Computed values

## CdCl2 [R-3m], sheet, 1 layer
r2SCAN meta-GGA results
remark: doubtful: it includes the strain energy of another functional's geometry
formation energy: -1.33 eV per atom

## PbSn4Se5 [I4/mmm], (110) surface, 12.0 Å film
GGA-PBEsol results
electron affinity: 3.69 eV

## Li2TaNbO6 [R3], neutral Vac_Nb center, simulation box of 40 atoms
RPBE results
largest spin moment on one atom: 0.950 μB

## ZrB12 [Fm-3m], (001) surface, 3.7 Å film
GGA-PBEsol results
density of states within about 0.2 eV of the Fermi level: 0.443 states/eV per atom

## GaAl4Sb5 [R3m], (11-20) face, 6.5 Å thin film
PBE+D3(BJ) results
remark: doubtful: it includes the strain energy of another functional's geometry
surface energy: 0.76 J/m²

## Al4Ta3NbTe16, ultrathin sheet
GGA-PBE results
work function: 4.69 eV

## zinc selenide (ZnSe), (110) face, 6.0 Å thin film
GGA-PBE results
remark: doubtful: it includes the strain energy of another functional's geometry
surface energy: 0.34 J/m²
observed: surface energy = 0.6 J/m² ((110) face, fracture energy, fracture experiments)

## Ga2TeSe [P63mc], ultrathin sheet, 1-layer slab
DFT-LDA results
remark: doubtful
electron affinity: 4.50 eV

## CoNiAs2 [P-3m1], (10-10) face, 9.4 Å thin film
SevenNet-l3i5 (machine-learned potential) results
surface energy: 0.87 J/m²

## Zr3O [R-3c], P_O center, 1 in every 8 substituted
GGA-PBE results
substitution energy: 3.72 eV

## In5Ga2AlSb8 [Amm2]
r2SCAN meta-GGA results
calculated widest gap near the Fermi level: 0.227 eV
calculated gap between filled and empty levels: 0.227 eV

## 4H-germanium
GGA-PBE results
lattice constant a: 4.067 Å
lattice constant c: 13.33 Å
density: 5.054 g/cm³
mean distance to the nearest neighbour: 2.488 Å
shortest distance between two atoms other than H: 2.485 Å
observed: a = 3.99, c = 13.107 Å (4-layer polytype, powder X-ray diffraction refinement); Ge (Fd-3m): density = 5.4 g/cm³ (printed as specific gravity)

## rock-salt zinc oxide, (001) face, 12.8 Å thin film
GGA-PBE results
surface energy: 0.60 J/m²

## MgO, (001) film, about 8 Å thick, with Ni for the outermost Mg
GGA-PBEsol results
mean distance to the nearest neighbour: 2.058 Å
height between the outermost atoms: 6.291 Å
distance from a replaced site to the nearest atom of the rest of the film: 2.061 Å

## NaCl-type scandium phosphide, (110) face, 9.3 Å thin film
GGA-PBEsol results
calculated band gap: 0.00 eV
observed: bulk ScP (Fm-3m): band gap = 1.1 eV (p to d gap)

## Ga6Te3SeS2, ultrathin sheet
HSE06 hybrid DFT results
remark: doubtful
electron affinity: 3.49 eV

## SrAg2Si2 [I4/mmm], (100) face, 4.3 Å thin film
DFT-LDA results
remark: doubtful
density of states within about 0.2 eV of the Fermi level: 0.658 states/eV per atom

## GaAlN2 [P3m1], (11-20) face, 9.5 Å thin film
GGA-PBE results
ionization energy: 5.80 eV

## cobalt (Co) [Fd-3m], (001) face, 6.0 Å thin film
EAM (force field) results
surface energy: 2.79 J/m²
observed: Co (Fm-3m): mean surface energy = 2.282 J/m² (high temperature, near melting point)

## ScGe2SbTe5 [P3m1], neutral Vac_Ge center (site 1 of 2), 36-atom cell, chemical potentials of the pure elements
rev-vdW-DF2 results
formation energy: 0.50 eV

## CdZn3O4 [Pm], Cu_Zn center (site 1 of 3), 1 in every 12 substituted
WC results
net spin moment of the cell: 1.034 μB
largest spin moment on one atom: 0.565 μB

## Y3LuN4 [Pm-3m]
GGA-PBE results
remark: doubtful: the gap is so narrow that the bands may be inverted
hole mass (harmonic mean over directions): 0.364 m_e

## Hf2SnGeO8 [I-4m2]
GGA-PBE results
volume: 12.6 Å³ per atom

## L21 MnNi2Sn, (110) face, 6.3 Å thin film
GGA-PBEsol results
density of states within about 0.2 eV of the Fermi level: 0.605 states/eV per atom
spin polarisation near the Fermi level: -15.51 %
largest spin moment on one atom: 3.713 μB

## wurtzite copper hydride
GGA-PBEsol results
lattice constant a: 2.820 Å
lattice constant c: 4.484 Å
observed: a = 2.89, c = 4.61 Å (wurtzite, X-ray and neutron diffraction)

## germanium carbide (GeC) [P3m1], N_C center (site 4 of 5), 1 in every 20 substituted
GGA-PBEsol results
calculated widest gap near the Fermi level: 1.054 eV
calculated gap between filled and empty levels: 0.000 eV

## L10 FePt [P4/mmm], (110) surface, 7.6 Å film
GGA-PBEsol results
surface energy: 2.57 J/m²

## Al12SbP3As8 [Cm]
DFT-LDA results
remark: doubtful
electron effective mass: 0.35 electron masses

## alpha-NaVO3 [C2/c]
HSE06 hybrid DFT results
calculated band gap: 4.81 eV
observed: band gap = 3.1 eV (powder, 295 K, diffuse reflectance)

## SiSn [Pmma], (001) face, 18.1-Å-thick slab passivated with hydrogen
GGA-PBEsol results
surface energy relative to the bulk and H2 molecules: 0.825 J/m²

## lanthanum hexaboride (LaB6) [Pm-3m], neutral B_i center, La-rich limit, 28-atom supercell
r²SCAN+rVV10 results
remark: doubtful: it includes the strain energy of another functional's geometry
formation energy: 5.06 eV

## Mn4CoNi3Al4Si4 [P-43m]
r2SCAN meta-GGA results
volume: 11.0 Å³ per atom